First-principles data

Calculations on Ag2Te3 (space group R-3m, no. 166) with LDA yield a formation energy from the elements of 0.00 eV atom⁻¹.
With BLYP, we obtain for Ca2LuCo7P3 (space group I-4m2, no. 119) a total magnetic moment per atom of 0.11 μ_B/atom.
With PBEsol, we obtain for ZrLiGe (space group I4/mmm) a formation energy from the elements of -0.64 eV atom⁻¹.
Calculations on Ti4NbCo5 (space group P4/mmm, no. 123) with PBEsol+DMFT yield a highest long-lived on-site d-electron moment in the paramagnetic (PM) phase of 0.444 Bohr magnetons, a largest instantaneous d-shell moment m_inst of 1.752 Bohr magnetons and a quasiparticle mass enhancement factor m*/m_b of 1.501.
With PBEsol, we obtain for IrRuO3 (space group Pm-3m, no. 221) (remark: doubtful: two programs disagree under PBEsol) a total magnetic moment per atom of 0.33 μ_B/atom.
Calculations on Hf2TiO5 (space group Cmc2_1, no. 36) (pressure: 2 GPa) with HSE06 yield a V/N of 13.6 Å³/atom.
With PBEsol, we obtain for Al4InP2Sb3 (space group Imm2, no. 44) a harmonic mean of the directional hole effective masses of 0.193 m_0.
Calculations on MnFe2Si (space group Fm-3m, no. 225) ((001) in-plane biaxial strain of +1%) with HSE06 yield a total magnetic moment per atom of 1.86 μ_B/atom. Experimentally, unstrained MnFe2Si (Fm-3m) has a saturation moment per atom of 0.575 μB (saturation magnetization).
Calculations on UZnGa (space group P63/mmc) with SevenNet-0 (machine-learned potential) (remark: without LO-TO splitting) yield a maximum zone-center phonon frequency (no LO-TO splitting) of 174 1/cm.
With r2SCAN+D3(BJ), we obtain for aluminium monosulfide (space group Cmcm, no. 63) (lattice fixed to that of GaS) a harmonic mean of the directional hole effective masses of 0.630 m_0.
With GLLB-SC, we obtain for Ta2SnO6 (space group C2/c) (-4.5% biaxial strain in the (010) plane) (remark: doubtful) an average electron effective mass of 2.39 m_0.
With optB88-vdW, we obtain for ZrTa2S2Se4 (space group P3m1, no. 156) (remark: doubtful: it includes the strain energy of another functional's geometry) a formation energy from the elements of -1.12 eV atom⁻¹.
With SOGGA, we obtain for Cr3As (space group Pm-3n, no. 223) a formation energy from the elements of -0.18 eV atom⁻¹.
With OFR2, we obtain for ScTiCo2 (space group P4/mmm, no. 123) an electronic density of states near the Fermi level (within about 0.2 eV) of 0.417 states/eV per atom, a Fermi-surface average of v_F of 4.666 10⁵ m/s, a spin polarization P close to the Fermi level of 65.27 % and a highest spin magnetic moment among all atomic sites of 0.893 Bohr magnetons.
Calculations on Hf6MnAsP (space group P-6, no. 174) (ferromagnetically ordered) with PBEsol yield a formation energy from the elements of -0.69 eV atom⁻¹.
With rVV10, we obtain for Ti4Ta4TeSe3 (space group I4mm, no. 107) (remark: without LO-TO splitting) a maximum zone-center phonon frequency (no LO-TO splitting) of 280 1/cm.
Calculations on Nb3Co8Ag (space group P3m1, no. 156) (pressure: 12 GPa) with PBEsol yield a V/N of 11.6 Å³/atom.
Calculations on Ti3AsO2 (space group P-3m1) with r2SCAN+rVV10 yield a V/N of 11.9 Å³/atom.
With BEEF-vdW, we obtain for NaHg2GaS4 (space group P1) (remark: doubtful: it includes the strain energy of another functional's geometry) a total-energy difference E − E(ordered I-42m) of 18.67 meV/atom.
With MACE-MPA-0 (machine-learned potential), we obtain for Ni7AuIn4 (space group P-6m2, no. 187) a second-order elastic constant C11 of 125.1 GPa, a second-order elastic constant C12 of 225.7 GPa, a second-order elastic constant C13 of 50.90 GPa, a second-order elastic constant C33 of 237.8 GPa and a second-order elastic constant C44 of 10.81 GPa.
Calculations on BaPdBi2 (space group Cmcm) with WC yield an electronic density of states near the Fermi level (within about 0.2 eV) of 0.361 states/eV per atom.
With LDA, we obtain for RuCo2NiAl2 (space group P3m1, no. 156) (remark: doubtful) a softest optical mode frequency at q = 0 (negative if unstable) of 164.5 1/cm.
With r2SCAN, we obtain for K3Na2AuO2Te (space group P-4m2) (+2% biaxial strain in the (001) plane) a V/N of 27.6 Å³/atom.
With r2SCAN, we obtain for Ba5SrTi4O14 (space group Amm2, no. 38) an a-axis lattice constant of 5.647 angstrom, a b of 5.647 angstrom, a c of 21.18 angstrom, a mass per unit volume of 5.851 g/cm3, a mean nearest-neighbour distance of 2.164 angstrom and a shortest bond length from Ba to its first coordination sphere of 2.688 angstrom.
Calculations on LaY2O4 (space group Cmcm) (+1.5% biaxial strain in the (001) plane, other dimensions held) with r2SCAN yield a strain-induced change in total energy of 7.266 meV/atom and an average in-plane stress (tensile positive) of 5.067 GPa.
With PET-MAD-S 1.6 (machine-learned potential), we obtain for SrPdCl6 (space group R-3m, no. 166) (remark: doubtful: it relaxed to a cell whose proportions differ from the given one's by over 8%) a G_Hill of 12.07 GPa, a Young's modulus E in the Hill approximation of 27.35 GPa, a second-order elastic constant C11 of 20.14 GPa, a second-order elastic constant C12 of 0.41 GPa, a second-order elastic constant C13 of 8.23 GPa and a second-order elastic constant C33 of 57.95 GPa.
With r2SCAN+rVV10, we obtain for VRh3 (space group Pm-3m) (-1.6% biaxial strain in the (001) plane) a Fermi-surface average of v_F of 5.160 10⁵ m/s, a strain-induced change in total energy of 10.89 meV/atom and an average in-plane stress (tensile positive) of -8.380 GPa.
With PBEsol, we obtain for Cr4NiGaC2 (space group P-6m2) (-0.75% uniaxial strain along [11-20]) a V/N of 10.3 Å³/atom.
With PET-MAD-S 1.6 (machine-learned potential), we obtain for In5GaAl2N4As4 (space group Pm, no. 6) a V/N of 19.5 Å³/atom.
Calculations on HfPtS3Te (space group P3m1, no. 156) (under uniaxial strain of +1.5% in the [0001] direction) with r2SCAN+rVV10 yield a V/N of 23.2 Å³/atom.
Calculations on C18H12CuS12 (space group P-1) with r2SCAN+D3(BJ) yield a V/N of 12.5 Å³/atom. When C18H12CuS12 (P-1) is measured, the volume is 12.90 Å³/atom (293 K, diffraction).
Calculations on Cr6IrRh (space group Pm-3, no. 200) ((001) in-plane biaxial strain of -2%) with r2SCAN yield a V/N of 11.9 Å³/atom.